Simulation summary

[r2SCAN] Ti3Co2In3 (space group #189): volume = 16.6 Å³ per atom
[r2SCAN+U] K2FeP2O6 (space group C2/m): volume = 13.4 Å³ per atom
[r2SCAN] Y3Pd2Ga9 (space group Immm): volume = 18.0 Å³ per atom
[r2SCAN+rVV10] C7H8O5 (space group #15): volume = 8.6 Å³ per atom [experiment: volume 9.26 Å³/atom (diffraction)]
[r2SCAN] MgNi2P2 (space group #139): volume = 13.1 Å³ per atom
[r2SCAN+U] Ba2NiOsO6 (space group #164): volume = 13.4 Å³ per atom [experiment: volume 13.36 Å³/atom (diffraction)]
[r2SCAN] Ir5Zn2GaB2 (space group #127): volume = 12.7 Å³ per atom
[r2SCAN+U] Li6FeBr8 (space group I4/mmm): volume = 21.9 Å³ per atom
[r2SCAN] ThIrAl (space group #189): volume = 20.6 Å³ per atom
[r2SCAN] Sc3NiAl3Ge2 (space group #189): volume = 16.8 Å³ per atom
[r2SCAN+U] ZnV2O(PO4)2 (space group #62): volume = 11.4 Å³ per atom
[r2SCAN] Hf3CoCu2Al3 (space group #189): volume = 15.8 Å³ per atom
[r2SCAN] Ti2Co2IrPtZn2 (space group P-4m2): volume = 13.5 Å³ per atom
[r2SCAN+rVV10] C18H16N2 (space group #2): volume = 8.7 Å³ per atom
[r2SCAN] Sc2Ni7 (space group #194): volume = 12.8 Å³ per atom
[r2SCAN] Ca3Pt4Si4 (space group Immm): volume = 19.2 Å³ per atom
[r2SCAN] ScFe2BP (space group I4mm): volume = 12.0 Å³ per atom
[r2SCAN+U] RbBe2CrF8 (space group #148): volume = 13.4 Å³ per atom
[r2SCAN+rVV10] Na2Sc2ZrSe6 (space group #12): volume = 24.4 Å³ per atom
[r2SCAN] BaCeGeO5 (space group #15): volume = 16.5 Å³ per atom
[r2SCAN+rVV10] C10H11Br3N4NiO (space group #2): volume = 11.9 Å³ per atom
[r2SCAN] Mg2In3Sn (space group #69): volume = 24.4 Å³ per atom
[r2SCAN+rVV10] Cs3NpPu2Se6 (space group #12): volume = 33.9 Å³ per atom
[r2SCAN] In2Ga3 (space group #166): volume = 21.5 Å³ per atom